First-principles data

Compound & Symmetry & Case & Method & Remark & Result & experiment \\
\hline
NbMoRuCo & No. 216 & - & r2SCAN & - & net magnetization 0.74 Bohr magnetons per atom & - \\
rhombohedral Sb & R-3m & - & r2SCAN+D3(BJ) & - & volume 30.6 Å³ per atom & volume = 30.14 Å³/atom (diffraction) \\
CoAsS & No. 14 & - & HSE06 & - & calculated energy gap 0.82 eV & CoAsS (cobaltite, Pca21): band gap = 0.75 eV (298 K) \\
Ca2CoCuO4 & Immm & Immm order with 100% unlike pairs & PBEsol & - & ΔE$_{f}$ -1.75 eV per atom & - \\
KCN & R3m & at 20 GPa & r2SCAN & - & CBM effective mass 0.64 m_e & - \\
ZnGaF$_{5}$ & No. 71 & -3% strain applied along the [100] axis & HSE06 & - & largest F–ligand distance in the first coordination shell 1.917 angstrom; average strain perpendicular to the loading direction 0.712 % & - \\
AgCu2AsSe4 & P-42m & - & HSE06 & doubtful: it includes the strain energy of another functional's geometry & ΔE$_{f}$ 0.07 eV per atom & - \\
In$_{7}$GaTe$_{3}$Se$_{5}$ & No. 156 & pressurized to 4.5 GPa & optB88-vdW & - & calculated energy gap 0.17 eV & - \\
ErSnO & No. 129 & - & MACE-MPA-0 (machine-learned potential) & - & volume 20.4 Å³ per atom & - \\
hexagonal Ni$_{3}$In & - & ε$_{biax}$ = +3% in the (0001) plane & HSE06 & - & net magnetization 0.44 Bohr magnetons per atom & - \\
TaW$_{4}$MoN$_{6}$ & No. 187 & - & PET-MAD-S 1.6 (machine-learned potential) & - & C$_{44}$ 82.22 GPa; isotropic Poisson ratio (VRH) 0.328; speed of sound (longitudinal, polycrystalline) 5.651 km s⁻¹; transverse sound velocity v$_{t}$ of the polycrystalline aggregate 2.859 km s⁻¹; Debye temperature from elastic constants 439.6 K & - \\
W$_{3}$ZrS$_{7}$Te & No. 156 & - & r2SCAN+D3(BJ) & - & volume 19.8 Å³ per atom & - \\
2H-WTe$_{2}$ & No. 194 & pressurized to 3 GPa & DD-RSH-CAM & - & strong optical absorption onset E$_{onset}$ at 10 μm⁻¹ 1.694 eV; spectral reflectance at 589 nm 42.60 %; refractive index n (λ = 589 nm) 4.458; optical extinction coefficient at a wavelength of 589 nm 1.130; refractive index n (λ = 193 nm) 1.587; optical extinction coefficient at a wavelength of 193 nm 2.497 & - \\
AuSbAs & No. 198 & - & PBEsol & - & volume 22.2 Å³ per atom & - \\
SrCu$_{2}$SbF$_{8}$ & No. 2 & - & TM & - & largest local magnetic moment (spin contribution) 0.423 Bohr magnetons & - \\
Ni$_{5}$InP & No. 123 & - & HSE06 & - & mean density of states in a window of roughly ±0.2 eV centred on E$_{F}$ 0.131 states/eV per atom & - \\
Ga$_{3}$BN$_{3}$Sb & No. 8 & pressurized to 9 GPa & r2SCAN & - & mass density 6.131 g/cm³; mean nearest-neighbour (NN) spacing 1.790 angstrom; mean radius of the first coordination shell around the antimony site 2.458 angstrom & - \\
Hg$_{2}$PbBi$_{5}$ & No. 8 & - & PET-OMat-S (machine-learned potential) & doubtful: it relaxed to a cell whose proportions differ from the given one's by over 8%; without LO-TO splitting & highest Γ-point phonon frequency 83 cm-1 & - \\
Ti$_{5}$CuNi$_{2}$ & No. 123 & - & BEEF-vdW & doubtful: it includes the strain energy of another functional's geometry & ΔE$_{f}$ -0.13 eV per atom & - \\
CaScIn$_{6}$ & No. 123 & - & PET-OMat-S (machine-learned potential) & - & ΔE$_{f}$ -0.33 eV per atom & - \\
NiPdGe$_{2}$ & No. 11 & - & HSE06 & - & ΔE$_{f}$ -0.36 eV per atom & - \\
TaTi$_{2}$S$_{2}$Se$_{4}$ & No. 156 & - & r2SCAN+D3(BJ) & - & volume 21.7 Å³ per atom & - \\
Zr$_{3}$Nb$_{3}$Ir$_{2}$ & No. 25 & sheared by +2.25% between the [100] and [001] axes & PBEsol+DMFT & - & largest persistent d-electron local moment in the paramagnet 0.083 Bohr magnetons; largest instantaneous d-shell magnetic moment 1.741 Bohr magnetons; quasiparticle mass renormalisation 1.050 & - \\
Pb$_{2}$Hg$_{2}$S$_{3}$Te & No. 160 & - & r2SCAN & - & volume 32.5 Å³ per atom & - \\
YIrGe2 & Cmcm & at 9 GPa & PET-OMAD-S (machine-learned potential) & - & volume 17.7 Å³ per atom & - \\
Sr$_{2}$LaO$_{3}$F & No. 129 & - & HSE06 & - & calculated direct gap E$_{g}$,dir 3.178 eV & - \\
NiPtAu2Ag4 & Pm & +3% biaxial strain in the (001) plane & PBEsol & - & mean density of states in a window of roughly ±0.2 eV centred on E$_{F}$ 0.498 states/eV per atom; strain energy 19.89 meV per atom; average in-plane normal stress (+ tensile, − compressive) 6.178 GPa & - \\
CsNa$_{2}$P & No. 166 & - & HSEsol & - & volume 31.2 Å³ per atom & - \\
C$_{4}$H$_{7}$BrAtNS$_{2}$ & No. 9 & - & PET-MAD-S 1.6 (machine-learned potential) & - & ΔE$_{f}$ -0.16 eV per atom & - \\
TiNb$_{3}$CN$_{3}$ & No. 156 & -1.2% strain applied along the [11-20] axis & PBEsol & - & mean density of states in a window of roughly ±0.2 eV centred on E$_{F}$ 0.415 states/eV per atom; strain energy 1.547 meV per atom; uniaxial tensile stress (negative in compression) -3.842 GPa & - \\
Al2TaNbO8 & Cm & -2% biaxial strain in the (100) plane & r2SCAN & doubtful & CBM effective mass 1.66 m_e & - \\
Hf3Pt & Cmcm & - & r2SCAN & - & mass density 14.69 g/cm³; mean nearest-neighbour (NN) spacing 2.726 angstrom; unit-cell parameter a 3.287 angstrom; unit-cell parameter b 11.07 angstrom; c-axis lattice parameter 9.077 angstrom; mean Pt-site bond distance (CN = 6) 2.732 angstrom & - \\